Task: estimate the rev-vdW-DF2 result for CrPt3S8 [C2/m].
Answer: density of states within about 0.4 eV of the Fermi level 0.278 states/eV per atom, spin polarisation near the Fermi level 30.54 % and largest spin moment on one atom 2.611 μB

Task: estimate the SCAN result for CdNi3O4 [Pm-3n].
Answer: density of states within about 0.4 eV of the Fermi level 0.269 states/eV per atom

Task: estimate the PBEsol result for Co2Pt2CuRu2 [Pm].
Answer: density of states within about 0.4 eV of the Fermi level 1.171 states/eV per atom, spin polarisation near the Fermi level -15.51 % and largest spin moment on one atom 1.779 μB

Task: estimate the HSE06 result for CoZr4N5 [I4/m] (no spin).
Answer: density of states within about 0.4 eV of the Fermi level 0.278 states/eV per atom and energy relative to the ferromagnetic start 2059 meV per Co atom

Q: What does mBEEF give for TaWS5 [C2/c] (at 3 GPa)?
A: The density of states within about 0.4 eV of the Fermi level is 0.486 states/eV per atom.

Q: What does rev-vdW-DF2 give for Nb2Sn3Te10 [P-3m1]?
A: The density of states within about 0.4 eV of the Fermi level is 0.648 states/eV per atom.

Q: What does TM give for Ag3PtCu2Al10 [Amm2]?
A: The density of states within about 0.4 eV of the Fermi level is 0.365 states/eV per atom.

Task: estimate the PBEsol result for NbRu3O8 [C2/m] ((001) plane strained biaxially by +2%, remaining dimensions unchanged).
Answer: density of states within about 0.4 eV of the Fermi level 0.738 states/eV per atom, energy relative to the unstrained cell 14.59 meV/atom and mean in-plane stress, positive in tension 10.84 GPa

Q: What does PBEsol give for Zn3HfSnO7 [I4mm]?
A: The density of states within about 0.4 eV of the Fermi level is 0.318 states/eV per atom.

Q: What does r2SCAN+rVV10 give for Nb2GaSn3 [Fdd2]?
A: The density of states within about 0.4 eV of the Fermi level is 0.489 states/eV per atom.

Q: What does r2SCAN+D3(BJ) give for C12H12Br2Cl2AuN2 [P-1] (under uniaxial strain of -1.2% in the [100] direction)?
A: The density of states within about 0.4 eV of the Fermi level is 0.091 states/eV per atom.

Q: What does r2SCAN+rVV10 give for W3MnSe8 [R-3m]?
A: The density of states within about 0.4 eV of the Fermi level is 0.480 states/eV per atom, the spin polarisation near the Fermi level is 7.71 % and the largest spin moment on one atom is 3.519 μB.

Task: estimate the HSE03 result for TlSe-type In0.5Ga0.5Se (relaxed from I4cm).
Answer: density of states within about 0.4 eV of the Fermi level 0.114 states/eV per atom

Q: What does r2SCAN give for WMo2Al8 [C2/m]?
A: The density of states within about 0.4 eV of the Fermi level is 0.167 states/eV per atom.

Task: estimate the PBEsol result for YSb2 [P4/nmm].
Answer: density of states within about 0.4 eV of the Fermi level 0.563 states/eV per atom

Task: estimate the PBEsol+U+SOC result for GdSn3 [P4/mmm] (-1.5% uniaxial strain along [110]).
Answer: density of states within about 0.4 eV of the Fermi level 0.479 states/eV per atom, largest spin moment on one atom 6.904 μB and largest orbital moment on one atom, in size 0.005 μB

Q: What does TPSS give for PdSe2 [Pa-3]?
A: The density of states within about 0.4 eV of the Fermi level is 0.563 states/eV per atom.

Task: estimate the r2SCAN+rVV10 result for NbTi2Si3C6 [P3m1].
Answer: density of states within about 0.4 eV of the Fermi level 0.246 states/eV per atom

Q: What does rMS-RPBEl give for NpCo2Si2 [I4/mmm] (remark: doubtful)?
A: The density of states within about 0.4 eV of the Fermi level is 1.414 states/eV per atom, the spin polarisation near the Fermi level is 65.14 % and the largest spin moment on one atom is 3.288 μB.

Q: What does SG4 give for Ba3LaTa4Ir4 [I4mm] (constrained to the Ba3SrTa4Ir4 lattice)?
A: The density of states within about 0.4 eV of the Fermi level is 0.947 states/eV per atom.

Q: What does WC give for Ca8Ni3Pt [Pm] (under uniaxial strain of -2.4% in the [001] direction)?
A: The density of states within about 0.4 eV of the Fermi level is 0.758 states/eV per atom.

Task: estimate the SOGGA result for TiCr2NbO8 [C222] (on the lattice of TiV2NbO8).
Answer: density of states within about 0.4 eV of the Fermi level 0.319 states/eV per atom, spin polarisation near the Fermi level 98.86 % and largest spin moment on one atom 2.362 μB

Task: estimate the PBEsol result for Co2AgCu [Pmma].
Answer: density of states within about 0.4 eV of the Fermi level 0.829 states/eV per atom, spin polarisation near the Fermi level -53.82 %, largest spin moment on one atom 1.600 μB and energy relative to the P4mm order 0.826 meV/atom

Q: What does HSE06 give for Fe9Co2Pd [P4/mmm]?
A: The density of states within about 0.4 eV of the Fermi level is 0.312 states/eV per atom, the spin polarisation near the Fermi level is -33.09 % and the largest spin moment on one atom is 3.169 μB.

Task: estimate the PBEsol result for SrMoO3 [I4/mcm].
Answer: density of states within about 0.4 eV of the Fermi level 0.370 states/eV per atom

Task: estimate the HSE06 result for Ga5BP4Sb2 [P3m1].
Answer: density of states within about 0.4 eV of the Fermi level 0.080 states/eV per atom

Task: estimate the r2SCAN result for Co6Sn5Al [Cmmm] (constrained to the Co6Ga5Al lattice).
Answer: density of states within about 0.4 eV of the Fermi level 0.748 states/eV per atom

Q: What does r2SCAN give for V2Co4PtGeSi4 [I4mm] (at 7.5 GPa)?
A: The density of states within about 0.4 eV of the Fermi level is 0.397 states/eV per atom, the spin polarisation near the Fermi level is 25.43 % and the largest spin moment on one atom is 0.720 μB.

Q: What does LDA give for NiSeS [P2_13]?
A: The density of states within about 0.4 eV of the Fermi level is 0.611 states/eV per atom.

Task: estimate the HSE06 result for Mg2ZrTaN4 [Cmmm].
Answer: density of states within about 0.4 eV of the Fermi level 0.094 states/eV per atom

Task: estimate the vdW-DF3-opt2 result for CrAl12 [Im-3].
Answer: density of states within about 0.4 eV of the Fermi level 0.409 states/eV per atom

Q: What does PBEsol give for LaFeO3 [R-3c] (spins parallel)?
A: The density of states within about 0.4 eV of the Fermi level is 0.549 states/eV per atom, the spin polarisation near the Fermi level is -62.88 % and the largest spin moment on one atom is 2.594 μB.
In the lab, LaFeO3 (Pnma) shows an ordered moment of 4.4 μB (for Fe, 110 K, neutron powder diffraction).